Simulation summary

Ni-Cu-In compound NiCu2In [P4/mmm] by PBEsol -> elastic constant C13 122.8 GPa, elastic constant C33 192.3 GPa, elastic constant C44 70.60 GPa, Drude plasma energy (mean over directions) 6.590 eV, Drude plasma energy (in the basal plane) 6.971 eV, Drude plasma energy (along c) 5.751 eV
Ba-Zn-Au compound Ba2ZnAu [P3m1] by WC (remark: doubtful) -> mean Fermi velocity 2.663 10⁵ m/s
C54 titanium digermanide by SCAN -> volume 15.6 Å³/atom; vs measured: volume 15.97 Å³/atom (diffraction)
Na2AsPS4 [P1] by PBEsol -> volume 22.6 Å³/atom
Zr-Ru-In compound Zr6RuIn2 [P-62m] by HSE06 -> theoretical band gap 0.00 eV
ordered TaZr0.5Ti0.5N2 [P3m1] by PBEsol -> bulk modulus 315 GPa
CaAuSi3 (calcium gold silicide) [I4mm], lattice parameters set to CaCuSi3 values by r²SCAN -> density of states within about 0.2 eV of the Fermi level 0.215 states/eV per atom, Drude plasma energy (mean over directions) 5.646 eV, Drude plasma energy (in the basal plane) 6.569 eV, resistivity times mean free path, ρλ (mean over directions) 16.55 10⁻¹⁶ Ω m², resistivity times mean free path, ρλ (in the basal plane) 12.67 10⁻¹⁶ Ω m²
B2CSe [I-42d] by AFQMC -> cohesive energy 5.532 eV/atom
Zr-W-Mo compound ZrWMo [I4mm] by r2SCAN-L -> density of states within about 0.2 eV of the Fermi level 0.734 states/eV per atom, mean Fermi velocity 4.748 10⁵ m/s
lutetium vanadate (LuVO4) [Cmcm] by r²SCAN -> lowest optical phonon at the zone centre (negative if imaginary) 71.34 cm⁻¹, mean electronic relative permittivity 3.772, long-wavelength refractive index (mean over directions) 1.942
ZrTiSi (zirconium titanium silicide) [P-62m] by PBEsol -> volume 17.2 Å³/atom
Rb2HfIBr5 [I4mm], +1.5% shear deformation between [110] and [001] by r²SCAN -> mean distance to the nearest neighbour 2.910 Å, shortest distance from I to its first shell of neighbours 2.872 Å, longest distance from I to its first shell of neighbours 2.872 Å
AgAuAlGaSe4 [I-4] by PET-OMAD-S (machine-learned potential) (remark: doubtful: the cell and its end members may not have kept one structure) -> energy of mixing from AgAuGa2Se4 and AgAuAl2Se4 in the I-4 structure 1.007 meV/atom
beta-NaFeO2-type zinc germanium dinitride, biaxial ε_∥ = +2.25%, (001) plane by MACE-MPA-0 (machine-learned potential) -> volume 12.2 Å³/atom; vs measured: unstrained ZnGeN2 (Pna21): volume 11.40 Å³/atom (diffraction)
ordered CoPSe0.25S0.75 [R3], biaxial ε_∥ = +1.2%, (10-10) plane by PBEsol -> lowest optical phonon at the zone centre (negative if imaginary) 176.9 cm⁻¹, mean electronic relative permittivity 21.52, long-wavelength refractive index (mean over directions) 4.639
Cs3Au2Cl (cesium gold chloride) [Immm] by vdW-DF3-opt1 -> lowest optical phonon at the zone centre (negative if imaginary) 21.89 cm⁻¹
scheelite-type ScVO4 [I41/a], +2% biaxial strain in the (110) plane, other dimensions held by HSE06 -> theoretical smallest direct gap 3.912 eV; vs measured: unstrained ScVO4 (I41/amd): optical gap 3.49 eV (77 K, lowest band of the luminescence excitation spectrum)
In2Ga3As5 [Imm2] by r²SCAN -> lattice constant a 4.127 Å, lattice constant b 20.72 Å, lattice constant c 5.831 Å, density 5.418 g/cm³, mean distance to the nearest neighbour 2.486 Å
Gd-Y-Ir-Ga compound GdYIr3Ga [R3m], pressure: 8 GPa by PET-OMat-S (machine-learned potential) -> volume 17.4 Å³/atom
YIn2AlN4 [Cmmm] by r²SCAN -> mean electron mass 0.14 m_e
AuAsCO [P21/m] by HSE06+D3(BJ) -> mean electron mass 0.63 m_e
Ca-Cu-Ag compound Ca3CuAg2 [P4/mmm] by r²SCAN -> density of states within about 0.2 eV of the Fermi level 0.763 states/eV per atom, Drude plasma energy (mean over directions) 6.231 eV, Drude plasma energy (in the basal plane) 6.209 eV, Drude plasma energy (along c) 6.273 eV, resistivity times mean free path, ρλ (mean over directions) 9.664 10⁻¹⁶ Ω m², resistivity times mean free path, ρλ (in the basal plane) 9.621 10⁻¹⁶ Ω m²
La2EuCaMg2 [I4/mmm] by HSE06 -> net moment 1.31 μB/atom
Ba3Sb2O8 [R-3m], -1.2% biaxial strain in the (0001) plane by PET-OMat-S (machine-learned potential) -> energy relative to the unstrained cell 1.504 meV/atom, mean in-plane stress, positive in tension -1.130 GPa